Task: estimate the r2SCAN meta-GGA result for Li₂InAlSe₄ [I4̄].
Answer: magnetization M 0.00 μB per atom

Q: What does r2SCAN meta-GGA give for Nd₂MnGa₆(100) surface [Fm3̄m]?
A: The surface formation energy is 1.30 J/m².

Task: estimate the r2SCAN meta-GGA result for ZrTi₂(112̄0) surface [P6/mmm].
Answer: surface formation energy 1.93 J/m²

Q: What does r2SCAN meta-GGA give for HfTa3Ga2 [Fmm2]?
A: The calculated E_gap is 0.00 eV.

Experimentally, BaCu2O2 (I41/amd) has a volume of 16.48 Å³/atom (diffraction).
Task: estimate the the RPA on the volume (on r2SCAN's orbitals) result for BaCu2O2 [I41/amd].
Answer: RPA equilibrium volume 16.48 A^3/atom

Q: What does r2SCAN meta-GGA give for the (111) surface of Bi3Ru3O11 [Pn-3]?
A: The surface formation energy is 1.07 J/m².

Q: What does r2SCAN meta-GGA give for HfMn [Pm3̄m]?
A: The mean atomic volume is 17.8 A^3/atom.

Q: What does r2SCAN meta-GGA give for Sr₃Ni₄Zn₄ [Immm]?
A: The rigidity modulus is 23 GPa and the modulus of elasticity is 62 GPa.

Q: What does r2SCAN meta-GGA give for Hf2CoAl8 [P4/mmm]?
A: The formation energy from the elements is -0.43 eV/atom.

Task: estimate the HSE06 hybrid DFT result for LiMn(CO₃)₂ [P1̄].
Answer: calculated E_gap 3.16 eV

Task: estimate the r2SCAN meta-GGA result for ZrMoN₂ [P4/mmm] (spin-restricted).
Answer: mean atomic volume 11.1 A^3/atom

Q: What does r2SCAN meta-GGA give for rocksaline MgMoN₂?
A: The rigidity modulus is 202 GPa and the modulus of elasticity is 483 GPa.

Q: What does r2SCAN meta-GGA give for B11 TiAu(110) surface [P4/nmm]?
A: The surface formation energy is 1.61 J/m².

Task: estimate the r2SCAN meta-GGA result for D022 TaPd₃(112) surface [I4/mmm].
Answer: electron work function 4.89 eV

Task: estimate the r2SCAN+rVV10 result for InAsTe(001) surface [Pnma].
Answer: surface formation energy 0.18 J/m²

Task: estimate the HSE06 hybrid DFT result for Ge4As2Te7 [R-3m].
Answer: calculated E_gap 0.33 eV

Q: What does AFQMC on cohesion (against r2SCAN) give for CuZn₂AlS₄ [I4̄2m]?
A: The auxiliary-field quantum Monte Carlo correction to the cohesive energy is 0.02 eV/atom.

Task: estimate the G0W0 from r2SCAN result for SrCaSi [Pnma] (start: r²SCAN).
Answer: lowest direct QP gap from one-shot GW starting from r2SCAN 1.03 eV and energy of the minimum direct gap above Eg in r²SCAN-based G₀W₀ 0.02 eV

Q: What does r2SCAN meta-GGA give for Y₃Ni₆Al₂ [Im3̄m]?
A: The formation energy from the elements is -0.53 eV/atom.

Task: estimate the r2SCAN+U result for CaFe₃Ti₄O₁₂ [Im3̄].
Answer: density 4.69 g/cm^3 and energy relative to competing phases 29 meV per atom

Q: What does r2SCAN meta-GGA give for ScCuSi(101) surface [Pnma]?
A: The electron work function is 3.47 eV.

Q: What does r2SCAN meta-GGA give for La₆TcO₁₂ [R3̄]?
A: The mean atomic volume is 16.0 A^3/atom.

Q: What does r2SCAN meta-GGA give for the (01-12) surface of Ti3NbAl2 [P-3m1]?
A: The surface formation energy is 2.14 J/m².

Task: estimate the HSE06 hybrid DFT result for BaBS₃ [P1].
Answer: calculated Eg (direct) 2.53 eV

As measured, FeAl2O4 (Fd-3m) has a formation enthalpy of -470 kcal/mol (298 K).
Q: What does r2SCAN+U give for FeAl₂O₄ [I4₁/amd]?
A: The formation energy from the elements is -2.86 eV/atom.

Task: estimate the r2SCAN+DMFT at 600 K with a fixed double counting, paramagnetic result for hexagonal Laves phase MgCo₂.
Answer: gap in the paramagnetic DMFT spectral function 0.0 eV, maximum DMFT instantaneous local moment √⟨m_z²⟩ 1.44 μB and largest long-time local moment (z component, paramagnetic DMFT) 0.42 μB

Q: What does r2SCAN meta-GGA give for EuGa₄(112) surface [I4/mmm]?
A: The electron work function is 3.92 eV.

Task: estimate the r2SCAN meta-GGA result for Ti3V2Si3 [P63/mcm].
Answer: rigidity modulus 109 GPa and modulus of elasticity 267 GPa

Q: What does PBEsol+U+V (U and V by linear response) give for K₂Fe₄O₇ [P3̄1m] (element: Fe)?
A: The maximum atomic moment m_max within PBEsol+U+V is 3.92 μB.

Task: estimate the r2SCAN meta-GGA result for the (01-11) surface of Ti3VGa2N2 [P3m1].
Answer: surface formation energy 1.93 J/m²

Q: What does diffusion Monte Carlo on cohesion (with LDA's fixed nodes, against r2SCAN+rVV10) give for rock-salt NaF [Fm-3m]?
A: The change in cohesive energy on going from DFT to diffusion QMC is 0.00 eV/atom.

Q: What does r2SCAN meta-GGA give for Ag3Ni3TeO8 [C2/m]?
A: The density is 6.48 g/cm^3, the energy relative to competing phases is 25 meV per atom, the E_coh is 4.03 eV/atom and the DOS at the Fermi level is 0.21 per eV per atom.